At the HSE06 with spin-orbit coupling level, KNaO3Pb2 (P2221) shows a Rashba coefficient of the valence edge in HSE06 of 0.35 eV Å, an overall share of the conduction edge's spins on one axis in HSE06 of 38 %, an excess of the least direct gap over the band gap with spin-orbit coupling in HSE06 of 0.01 eV, an overall share of the valence edge's spins on one axis in HSE06 of 42 % and a valley splitting of the valence edge in HSE06 of 0.000 meV.

According to DFT (PBEsol), CaH3Rh (Pm-3m) has a logarithmic mean energy of the phonons that couple of 68.3 meV and a product of λ and the phonons' mean square energy of 1732 meV².

According to DFT (PBEsol), GeO8Zr3 (I-42m) has a volume of 11 Å³/atom. In the lab, it shows a volume of 10.91 Å³/atom (diffraction).

At the DFT (PBEsol) level, TiPt5Si (P4/mmm) shows a net magnetic moment of 0.0 μB/atom.